DFT results

[HSE06] W2Ta (Cmmm): electronic DOS in a window of about ±0.2 eV centered on the Fermi energy = 0.381 states/eV per atom
[LDA] delafossite AgInO2, uniaxial [11-20] strain of +1%: atomic volume = 14.4 Å^3/atom [experiment: unstrained AgInO2 (R-3m): volume 14.63 Å³/atom (diffraction)]
[PBEsol] CMoNTi (I-4m2): atomic volume = 9.7 Å^3/atom
[HSE06] vacancy-ordered double perovskite Cl6Cs2Te (Fm-3m): unit-cell edge length a = 10.73 Å, crystal density = 3.260 g/cm^3, mean nearest-neighbour distance = 2.818 Å [experiment: a = 10.47 Å (K2PtCl6 type (J1_1)), density 3.501 g/cm³ (K2PtCl6 type, 298 K, pycnometry in toluene)]
[r2SCAN] AlAuGa4Sb6 (P3m1): crystal density = 5.895 g/cm^3, mean nearest-neighbour distance = 2.654 Å, unit-cell edge length a = 4.326 Å, c-axis lattice parameter = 21.44 Å, average Au-site bond length (4 nearest neighbors) = 2.681 Å
[PBEsol] CdGa2O4 (P-42m): atomic volume = 14.1 Å^3/atom
[PET-OMat-S (machine-learned potential)] AgAu2CuIn (P3m1): heat of formation = -0.03 eV atom⁻¹
[PBEsol] Au4Cu2Ni (I4/mmm): electronic DOS in a window of about ±0.2 eV centered on the Fermi energy = 0.389 states/eV per atom, polycrystalline shear modulus in the Voigt-Reuss-Hill approximation = 51.04 GPa, Young's modulus (Voigt–Reuss–Hill average) = 138.4 GPa, C11 = 242.0 GPa, C12 = 121.0 GPa, C13 = 141.2 GPa
[PET-OMAD-S+D3(BJ) (machine-learned potential)] BeLiP (R-3m): atomic volume = 12.5 Å^3/atom [experiment: BeLiP (P4/nmm): volume 13.15 Å³/atom (diffraction)]
[r2SCAN] PNS (I212121) (remark: without LO-TO splitting): ω_max(Γ) = 1125 1/cm
[HSE06] BCdCl2O3RbZn (R3): largest normal-mode wavenumber at the simulation cell's Brillouin-zone center = 1269 1/cm, ΔH_mix relative to RbZn2BO3Cl2 (R32) and RbCd2BO3Cl2 (R32) = -1.088 meV atom⁻¹
[LDA] Mg2NiO3 (Immm): largest single-site spin moment (m_max) = 1.379 Bohr magnetons
[HSE06] GeO8Sn3 (Pmmm), constrained to the HfSn3O8 lattice: calculated energy gap = 1.90 eV
[r2SCAN+D3(BJ)] MoNbS3Se (P3m1), uniaxial [11-20] strain of -0.75% (remark: without LO-TO splitting): ω_max(Γ) = 428 1/cm
[PBEsol] cubic Laves phase Ir2Nd (remark: doubtful): crystal density = 16.42 g/cm^3
[r2SCAN] Al2BN3 (Cc), under biaxial strain of +2% in the (100) plane: atomic volume = 9.1 Å^3/atom